HSE06@PBE run on cubic AgAl5S8 in F-43m finished: computed largest energy gap near the Fermi level = 2.470 eV, computed HOMO-LUMO gap = 2.470 eV
PBE+D3 run on cubic Ga4As3P in P-43m finished: computed largest energy gap near the Fermi level = 0.516 eV, computed HOMO-LUMO gap = 0.516 eV [expt.: Ga4As3P (alloy, F-43m): band gap 1.72 eV (film, photoluminescence)]
DFT-LDA run on trigonal YScGaN3 in P3m1, Cd atom occupying a Ga lattice site, 1 of 4 replaced finished: computed largest energy gap near the Fermi level = 0.772 eV, computed HOMO-LUMO gap = 0.000 eV
DFT (PBEsol) run on Ag3Cu5O4 in Pm finished: computed largest energy gap near the Fermi level = 0.272 eV, computed HOMO-LUMO gap = 0.272 eV
DFT (PBEsol) run on orthorhombic LiC in Immm, neutral Li-site vacancy, 32-atom supercell at -1.2% (001) epitaxial strain finished: computed largest energy gap near the Fermi level = 3.219 eV, computed HOMO-LUMO gap = 0.000 eV
DFT-LDA run on tetragonal potassium chloroplatinite (K2PtCl4) in P4/mmm, neutral K-site vacancy, 28 atoms per supercell finished: computed largest energy gap near the Fermi level = 1.733 eV, computed HOMO-LUMO gap = 0.000 eV
DFT (PBEsol) run on Bi3SbTe6, neutral Sb-on-Bi antisite (site 3 of 3) in a sheet, 20-atom cell (remark: doubtful) finished: computed largest energy gap near the Fermi level = 0.684 eV
r2SCAN meta-GGA run on cubic rubidium cadmium trifluoride, Ba atom occupying a Rb lattice site, 1 of 8 replaced finished: computed largest energy gap near the Fermi level = 3.839 eV, computed HOMO-LUMO gap = 0.000 eV
HSE06@PBE run on monoclinic MgCd4ZnSe6 in Pm finished: computed largest energy gap near the Fermi level = 1.843 eV, computed HOMO-LUMO gap = 1.843 eV
PBEsol+D3(BJ) run on tetragonal GaAl6BP8 in P-42m, neutral P-site vacancy (next to 3 Al and 1 Ga), 32 atoms per supercell (remark: doubtful) finished: computed largest energy gap near the Fermi level = 0.486 eV
HSE06 hybrid DFT run on rhombohedral CdSnF6 in R-3, biaxially strained by +3% in the (0001) plane finished: computed largest energy gap near the Fermi level = 5.949 eV, computed HOMO-LUMO gap = 5.949 eV
vdW-DF run on AsPS3 in P21/c finished: computed largest energy gap near the Fermi level = 1.707 eV, computed HOMO-LUMO gap = 1.707 eV
r2SCAN meta-GGA run on beta-trisilicon tetranitride in P63/m finished: computed largest energy gap near the Fermi level = 4.987 eV, computed HOMO-LUMO gap = 4.987 eV [expt.: Si3N4 (amorphous): band gap 5.0 eV (298 K)]
r2SCAN0 run on trigonal Ga4TeSeS2 in P3m1, neutral Se-site vacancy, 32 atoms per supercell finished: computed largest energy gap near the Fermi level = 1.074 eV, computed HOMO-LUMO gap = 1.074 eV
HSE06@PBE run on rhombohedral Li2TaNbO6 in R3 finished: computed largest energy gap near the Fermi level = 5.471 eV, computed HOMO-LUMO gap = 5.471 eV
DFT (PBEsol) run on KBr in R-3m, Ba substituting for K, under -2.4% of biaxial strain in the (111) plane, 25% Ba finished: computed largest energy gap near the Fermi level = 4.004 eV, computed HOMO-LUMO gap = 0.000 eV [expt.: undoped KBr (Fm-3m): band gap 7.6 eV]
r2SCAN meta-GGA run on monoclinic Sc2In2GaN5 in Cm, neutral In-on-Sc antisite defect (site 1 of 2), 30 atoms per supercell finished: computed largest energy gap near the Fermi level = 1.928 eV, computed HOMO-LUMO gap = 1.928 eV
HSE06 hybrid DFT run on Sc2AlN3 in I4/mmm finished: computed largest energy gap near the Fermi level = 1.342 eV, computed HOMO-LUMO gap = 1.342 eV
PBE0@PBE run on trigonal InGaSSe in P3m1, neutral Se-site vacancy (next to 3 Ga), 32 atoms per supercell finished: computed largest energy gap near the Fermi level = 1.405 eV, computed HOMO-LUMO gap = 1.405 eV
HSE06@PBE run on cubic Mg3ZnO4 in Pm-3m finished: computed largest energy gap near the Fermi level = 4.202 eV, computed HOMO-LUMO gap = 4.202 eV
HSE06@PBE run on orthorhombic silver(I) nitrite (AgNO2) in Imm2 finished: computed largest energy gap near the Fermi level = 2.703 eV, computed HOMO-LUMO gap = 2.703 eV
HSE06 hybrid DFT run on SiSn in P3m1 finished: computed largest energy gap near the Fermi level = 0.792 eV, computed HOMO-LUMO gap = 0.792 eV
DFT (PBEsol) run on Cd2TiSnO6 in R3, Sb substituting for Cd (site 1 of 2), 1 in 8 finished: computed largest energy gap near the Fermi level = 1.451 eV, computed HOMO-LUMO gap = 0.000 eV
HSE06@PBE run on KAs4O6Cl in P6/mmm, Bi substituting for As, 1 in 12 finished: computed largest energy gap near the Fermi level = 4.168 eV, computed HOMO-LUMO gap = 4.168 eV